Simulation summary

We ran HSEsol on the (001) surface of beta-TaNO [P21/c] (7.6 Å film) and found that its electron affinity is 4.85 eV.
We ran PW91 on the rhombohedral ordered Mg0.5Zn0.5O (11-20) surface [R-3m, #166] (4.5-Å-thick slab) and found that its electron affinity is 3.78 eV.
We ran SCAN on a sheet of Zr3TiS8 and found that its electron affinity is 5.54 eV.
When the zinc-blende CdS (110) surface (6.2-Å-thick slab) is calculated with PBE+D3, the electron affinity is 4.11 eV. As measured, CdS (P63mc) has an electron affinity of 4.66 eV (photoemission ionisation energy minus band gap).